With PBEsol, we obtain for wolframite-type indium vanadate ((100) biaxial strain, ε = -0.75%) a calculated band gap Eg of 1.70 eV.
With HSE06, we obtain for the Mn-Ni compound MnNi5 [#65] (shear strain of +1.12% between the [100] and [010] directions) a calculated band gap Eg of 0.00 eV.
With GW (G0W0 from r²SCAN), we obtain for InAl3P2Sb2 [#8] ((001) biaxial strain, ε = +1%) a calculated band gap Eg of 1.72 eV.
Calculations on PtSiO3 [#12] with DD-RSH-CAM yield a calculated band gap Eg of 4.55 eV.
With DD-r²SCANH, we obtain for orthorhombic perovskite yttrium indium oxide a calculated band gap Eg of 5.35 eV. Experiment gives YInO3 (P63cm) a band gap of 3.8 eV (powder, diffuse reflectance edge).
Calculations on chalcopyrite ZnSnN2 [I-42d] (+2% uniaxial strain along [001]) with PBEsol yield a calculated band gap Eg of 0.00 eV.
Calculations on Sr3Sc2Li2O5Se2 [#139] with HSE06 yield a calculated band gap Eg of 4.21 eV.
Calculations on Mg2Zn3SSe4 [#160] ((10-10) biaxial strain, ε = +0.8%) with r²SCAN+D3(BJ) yield a calculated band gap Eg of 2.15 eV.
With MS1, we obtain for the niobium molybdenum nitride NbMoN2 [#26] a calculated band gap Eg of 0.00 eV.
Calculations on Ba2Sb2O7 [Imma] with HSE06 yield a calculated band gap Eg of 2.93 eV.
Calculations on CdHg4STe4 [#44] (keeping the MgHg4STe4 lattice) with HSE06 yield a calculated band gap Eg of 0.16 eV.
With HSE06, we obtain for IrAl5 [Pmmm] a calculated band gap Eg of 0.00 eV.
With evGW@r²SCAN, we obtain for Sn2Be2SSe3 [#156] a calculated band gap Eg of 0.81 eV.
With HSE06, we obtain for chalcopyrite copper aluminum ditelluride (external pressure of 1 GPa) a calculated band gap Eg of 2.23 eV. In experiments on CuAlTe2 (I-42d) at ambient pressure, the band gap is 2.06 eV.
With HSE06+D3, we obtain for CuAu-ordered copper aluminum diselenide (uniaxial [110] strain of +1.6%, laterally clamped) a calculated band gap Eg of 2.06 eV. Experiment gives unstrained CuAlSe2 (I-42d) a band gap of 2.67 eV (295 K).
With vdW-DF2, we obtain for the calcium indium oxide Ca3In2O6 [#139] a calculated band gap Eg of 0.93 eV.